orthorhombic WTe2 (Cmce, #64) by rev-vdW-DF2 → volume per atom 25.5 Å^3/atom
monoclinic La3Ru2Ga3 (C2/m, #12) by r2SCAN+D3(BJ) → volume per atom 23.0 Å^3/atom
rhombohedral Cd6S5Te (R3, #146), at 1.5 GPa by HSE06 → volume per atom 26.3 Å^3/atom
trigonal BaPbZn2O2S2 (P3m1, #156) by LDA+U → volume per atom 19.3 Å^3/atom
tetragonal HfCrN (P4/nmm, #129) by PBEsol → volume per atom 11.6 Å^3/atom
orthorhombic B3AlP3As (Pmm2, #25) by GFN1-xTB (tight binding) → volume per atom 14.3 Å^3/atom
HfNiGeSi (P4/nmm) by PBEsol → volume per atom 15.1 Å^3/atom
trigonal Hf3Zr2RuN6 (P3m1, #156) by PET-OMAD-S (machine-learned potential) → volume per atom 11.4 Å^3/atom
rhombohedral CdP2 (R3m, #160) by r2SCAN+rVV10 → volume per atom 21.6 Å^3/atom; vs measured: CdP2 (Pna21): volume = 23.07 Å³/atom (diffraction)
orthorhombic ZrTi2Pd5 (Imm2, #44) by r2SCAN+D3(BJ) → volume per atom 15.8 Å^3/atom
TiMoTaSe6 (P3m1) by LDA → volume per atom 19.6 Å^3/atom
tetragonal MoCo2Al3 (P4/mmm, #123) by LDA → volume per atom 12.2 Å^3/atom
orthorhombic TlVF8 (Amm2, #38), +1% uniaxial strain along [001] by r²SCAN → volume per atom 13.4 Å^3/atom
Ba4CuAgSi6 (Fmm2) by HSE06 → volume per atom 26.0 Å^3/atom
tetragonal HfRhIn5 (P4/mmm, #123) by LDA → volume per atom 20.4 Å^3/atom
tetragonal AlGeTaO6 (P4_2nm, #102) by r²SCAN → volume per atom 10.0 Å^3/atom
monoclinic HfNb2MoC4 (C2/m, #12), +1.5% uniaxial strain along [001] by vdW-DF-C09 → volume per atom 11.2 Å^3/atom
Y5HfN6 (C2/m), at 10 GPa by MACE-MPA-0 (machine-learned potential) → volume per atom 13.4 Å^3/atom
tetragonal SnPb4CGe4 (I-4m2, #119) by r²SCAN → volume per atom 28.5 Å^3/atom
rhombohedral HgAsP (R3m, #160) by PBEsol → volume per atom 23.7 Å^3/atom
monoclinic IrBi2 (C2/m, #12) by TM → volume per atom 25.2 Å^3/atom
rhombohedral NiCr2SnO6 (R3, #146), +1.5% biaxial strain in the (11-20) plane by SevenNet-l3i5 (machine-learned potential) → volume per atom 11.0 Å^3/atom
monoclinic Al3Te2Se2 (C2/m, #12), +1.5% biaxial strain in the (100) plane by HSE06 → volume per atom 23.9 Å^3/atom
monoclinic Zr3S3Se2Te (Cm, #8), -3% biaxial strain in the (001) plane by r2SCAN+D3(BJ) → volume per atom 24.3 Å^3/atom